At the HSEsol level, half-Heusler lithium zinc phosphide shows a lattice constant a of 5.679 Å. In experiments on LiZnP (F-43m), a = 5.755 Å (MgAgAs type).

According to BEEF-vdW, bismuthinite (bismuth sulfide) (space group Pnma) (remark: without LO-TO splitting) has a highest zone-center phonon of 289 cm⁻¹.

At the DFT (PBEsol) level, C14 NbMn₂ shows a spin moment of Mn of 0.00 μB.

At the r²SCANh level, Ta₄AlC₃ MAX phase shows an isotropic shear modulus of 161 GPa, an isotropic Young's modulus of 401 GPa, an isotropic Poisson's ratio of 0.241, an elastic constant C11 of 501 GPa, an elastic constant C12 of 147 GPa and an elastic constant C13 of 142 GPa. In experiments on it, the shear modulus is 132 GPa, the Young's modulus is 324 GPa (β, 413 MAX phase) and the Poisson's ratio is 0.23 (β).

At the r²SCAN+D4 level, layered LiCoO2 (space group R-3m) (remark: the highest polar mode's) shows a TO phonon at Γ of 590 cm⁻¹.

According to PBE0, B20 PtAl (space group P213) has a lattice constant a of 4.872 Å. In the lab, it shows a = 4.863 Å (FeSi type, powder XRD with LaB6 standard).

According to DFT (PBEsol), Zr₂InC MAX phase has an elastic constant C33 of 232 GPa, an elastic constant C44 of 78.6 GPa and an elastic constant C66 of 99.2 GPa.

At the revTPSS level, cesium silver bismuth bromide (space group Fm3̄m) shows an elastic constant C33 of 37.6 GPa, an elastic constant C44 of 7.0 GPa and an elastic constant C66 of 7.0 GPa. As measured, it has a C44 of 10.1 GPa (single crystal, 293 K, Brillouin light scattering).

At the B3LYP level, K2EuGeSe5 (space group P21/c) shows a volume of 32.1 Å³ per atom. Measurements on it find a volume of 29.22 Å³/atom (167 K, diffraction).

According to AM05, K3Nb2AsSe11 (space group Cc) has a formation energy of -0.72 eV per atom.

At the RPBE level, alpha-silver gallium oxide shows a bulk modulus of 122 GPa. Experiment gives it a bulk modulus of 169 GPa (3-layer polytype, powder, synchrotron XRD to 9.7 GPa).

According to SCAN, β-lead dioxide has a volume of 14.1 Å³ per atom. In experiments on it, the volume is 13.87 Å³/atom (diffraction).